Computed values

r2SCAN run on dolomite-type Mg₀.₅Cd₀.₅CO₃ (space group No. 148), -1.5% uniaxial deformation along [11-20] finished: volume = 10 Å^3/atom; vs experiment: unstrained Mg0.5Cd0.5CO3 (R-3): volume = 10.30 Å³/atom (diffraction)
PBEsol run on CaNi2Sb2 (space group I4/mmm) finished: volume = 20 Å^3/atom
PET-OMat-S (machine-learned potential) run on silver lithium titanium sulfide Ag₂Li₂TiS₄ (space group No. 121) finished: volume = 21 Å^3/atom
PET-OMat-S (machine-learned potential) run on Ag-Co compound AgCo₄ (space group No. 87) finished: volume = 12 Å^3/atom
PET-OMAD-S (machine-learned potential) run on Ca-Ir-Rh-Zn compound Ca₂IrRhZn₄ (space group No. 38) finished: volume = 18 Å^3/atom
r2SCAN run on Co-Pt-Pd compound Co₂PtPd (space group No. 123), +0.5% uniaxial deformation along [001] finished: volume = 13 Å^3/atom
r2SCAN run on ordered ZnSnP₁.₅Sb₀.₅ (space group No. 5) finished: volume = 25 Å^3/atom
HSE06 run on barium palladium sulfide BaPdS₂ (space group No. 63), biaxial ε_∥ = -3%, (001) plane finished: volume = 25 Å^3/atom
SevenNet-0 (machine-learned potential) run on calcium aluminum bismuth oxide Ca₂AlBiO₆ (space group No. 87) finished: volume = 12 Å^3/atom
HSE06+D3 run on Rn (space group No. 229), 3 GPa finished: volume = 50 Å^3/atom
MACE-MPA-0 (machine-learned potential) run on U-Ni-In compound U₂Ni₂In (space group No. 127) finished: volume = 18 Å^3/atom
PET-OMAD-S+D3(BJ) (machine-learned potential) run on ClGeH₃ (space group No. 36) finished: volume = 14 Å^3/atom
rVV10 run on palladium tantalum niobium telluride PdTaNbTe₆ (space group No. 8) finished: volume = 28 Å^3/atom
rSCAN run on metacinnabar (HgS) finished: volume = 26 Å^3/atom; vs experiment: volume = 25.05 Å³/atom (diffraction)
SevenNet-l3i5 (machine-learned potential) run on Mo2IrO6 (space group P-3m1) (remark: not the ground state; doubtful: it relaxed to a cell whose proportions differ from the given one's by over 8%) finished: volume = 11 Å^3/atom
LDA run on ordered Cs₀.₅Rb₀.₅O (space group No. 5), ordered, space group C2, 62% unlike pairs finished: volume = 22 Å^3/atom
MACE-MPA-0 (machine-learned potential) run on AgSbS2 (space group P4mm) finished: volume = 23 Å^3/atom; vs experiment: AgSbS2 (C2/c): volume = 23.17 Å³/atom (diffraction)
r2SCAN+D3(BJ) run on hafnium platinum sulfide Hf₃PtS₈ (space group No. 164) finished: volume = 21 Å^3/atom
PBEsol run on Cd-La-Au-Zn compound CdLaAu₂Zn₂ (space group No. 164) (remark: doubtful: it relaxed to a cell whose proportions differ from the given one's by over 8%) finished: volume = 20 Å^3/atom
SevenNet-0 (machine-learned potential) run on Ag-Al compound Ag₅Al₄ (space group No. 2) finished: volume = 17 Å^3/atom
HSE06 run on Rb2SiAsP (space group Ima2) finished: volume = 31 Å^3/atom
PBEsol run on C₂GaNb₄P (space group No. 187) finished: volume = 14 Å^3/atom
PET-MAD-S 1.6 (machine-learned potential) run on ordered In₀.₂₅Ga₀.₇₅As₀.₂₅Sb₀.₇₅ (space group No. 25) finished: volume = 29 Å^3/atom
r2SCAN run on ordered Hg₀.₅Zn₀.₅O (space group No. 166), biaxial ε_∥ = -0.8%, (10-10) plane (remark: doubtful: a label or description may not fit the structure that was computed) finished: volume = 13 Å^3/atom
r2SCAN run on seifertite (O₂Si) (space group No. 60) finished: volume = 8 Å^3/atom; vs experiment: O2Si (P3221): volume = 12.55 Å³/atom (diffraction)
HSE06 run on Mo-Ru-Cu compound Mo₃Ru₂Cu₃ (space group No. 155) finished: volume = 14 Å^3/atom
PET-OMAD-S (machine-learned potential) run on Ir3Si (space group I4/mcm), +3% biaxial strain in the (001) plane finished: volume = 14 Å^3/atom
r2SCAN run on tungsten niobium aluminum nitride W₃NbAl₂N₂ (space group No. 156) finished: volume = 13 Å^3/atom
r2SCAN run on ordered Sn₀.₁₂₅Si₀.₈₇₅ (space group No. 115) finished: volume = 22 Å^3/atom
PBEsol run on BaGeAs2O8 (space group C2/m), -1.6% biaxial strain in the (001) plane finished: volume = 14 Å^3/atom
MS-PBEl run on lead tin mercury selenide PbSn₄HgSe₆ (space group No. 10) finished: volume = 27 Å^3/atom
PET-OMat-S (machine-learned potential) run on rock-salt GaN (space group No. 225), biaxial ε_∥ = +0.75%, (110) plane finished: volume = 10 Å^3/atom; vs experiment: unstrained GaN (P63mc): volume = 11.52 Å³/atom (diffraction)